{"compound": "monoclinic WMo₃Se₃Te₅", "space_group": "Pm", "system": "-1.5% isotropic strain within the (001) plane", "method": "r2SCAN meta-GGA", "theoretical bandgap [eV]": 0.00}
{"compound": "monoclinic HfSe₂", "space_group": "P2₁/c", "system": "+2% isotropic strain within the (100) plane", "method": "HSE06@PBE", "theoretical bandgap [eV]": 1.32, "expt.": "unstrained HfSe2 (P-3m1): band gap 1.1 eV"}
{"compound": "NiCrO4", "space_group": "Cmcm", "system": "+0.8% biaxial strain in the (001) plane", "method": "DFT-LDA", "theoretical bandgap [eV]": 0.00}
{"compound": "orthorhombic WHfV₂O₈", "space_group": "Cmmm", "method": "DFT (PBE)", "theoretical bandgap [eV]": 0.00}
{"compound": "SiGe", "space_group": "C2/m", "method": "DFT (PBEsol)", "theoretical bandgap [eV]": 0.44, "expt.": "Si0.5Ge0.5 (alloy, amorphous): optical gap 1.43 eV (film, hydrogenated a-Si,Ge:H, about 50 at.% Ge, magnetron sputtered, Tauc plot)"}
{"compound": "rock-salt RbF", "space_group": "Fm-3m", "system": "-2% isotropic strain within the (110) plane", "method": "DFT (PBEsol)", "theoretical bandgap [eV]": 5.42, "expt.": "unstrained RbF (Fm-3m): band gap 10.4 eV"}
{"compound": "Ti3CoSi4", "space_group": "Pmmm", "system": "at 16 GPa", "method": "RPBE", "theoretical bandgap [eV]": 0.00}
{"compound": "MgSnO2", "space_group": "P4mm", "method": "PBE+D3(BJ)", "theoretical bandgap [eV]": 1.46}
{"compound": "Sb2O3", "space_group": "Pccn", "method": "PBE0", "theoretical bandgap [eV]": 3.67, "expt.": "optical gap 3.32 eV (taking the transition as direct, at an unstated temperature, by diffuse reflectance, on a powder)"}
{"compound": "trigonal CsAu₃Se₂", "space_group": "P-3m1", "method": "vdW-DF-cx", "remark": "doubtful: it relaxed to a cell whose proportions differ from the given one's by over 8%", "theoretical bandgap [eV]": 1.57}
{"compound": "tetragonal ZrWSe₄", "space_group": "P4/mmm", "method": "DFT (PBE)", "theoretical bandgap [eV]": 0.00}
{"compound": "Sn₃Se₅S", "system": "nanosheet, biaxial in-plane strain ε = +3%", "method": "HSE06@PBE", "remark": "doubtful: the k-points may have missed a band edge, or a crossing of bands", "theoretical bandgap [eV]": 1.71}
{"compound": "orthorhombic HfTi₂O₆", "space_group": "C222", "method": "DFT (PBEsol)", "theoretical bandgap [eV]": 3.53}
{"compound": "tetragonal CaZn₂Ga₂", "space_group": "P4/nmm", "method": "DFT (PBE)", "theoretical bandgap [eV]": 0.00}
{"compound": "monoclinic ZrMoSi₄", "space_group": "P2", "system": "+1.6% [001] uniaxial strain", "method": "DFT (PBE)", "theoretical bandgap [eV]": 0.00}
{"compound": "GeSi3", "space_group": "Fmm2", "method": "DFT (PBEsol)", "remark": "doubtful: the gap is so narrow that the bands may be crossed or inverted", "theoretical bandgap [eV]": 0.03}
{"compound": "orthorhombic NbW₂Mo", "space_group": "Imm2", "system": "sheared by +5.4% between the [001] and [100] axes", "method": "DFT-LDA", "theoretical bandgap [eV]": 0.00}
{"compound": "W2SSeTe2", "space_group": "P3m1", "system": "at 0.5 GPa", "method": "HSE06@PBE", "theoretical bandgap [eV]": 1.05}
{"compound": "monoclinic ScTaO₄", "space_group": "C2/c", "method": "DFT (PBE)", "theoretical bandgap [eV]": 3.78}
{"compound": "orthorhombic La₂Ti₂O₇", "space_group": "Cmc2₁", "system": "sheared by +4.5% between the [001] and [100] axes", "method": "DFT-LDA", "theoretical bandgap [eV]": 2.82, "expt.": "unstrained La2Ti2O7 (monoclinic perovskite, P21): band gap 3.8 eV"}
{"compound": "rhombohedral PbAs₂O₂Te₂", "space_group": "R-3m", "method": "HSE06 hybrid DFT", "theoretical bandgap [eV]": 0.99}
{"compound": "rhombohedral VNbCN", "space_group": "R3m", "system": "(0001) biaxial strain, ε_∥ = -2.4%, ε_⊥ = 0", "method": "r2SCAN+rVV10", "theoretical bandgap [eV]": 0.00}
{"compound": "orthorhombic Ba₃ZrTi₂O₉", "space_group": "Pmm2", "system": "-2.4% [010] uniaxial strain", "method": "B3LYP", "theoretical bandgap [eV]": 4.03}
{"compound": "InSb", "method": "DFT (PBEsol)", "theoretical bandgap [eV]": 0.00, "expt.": "band gap 0.16 eV"}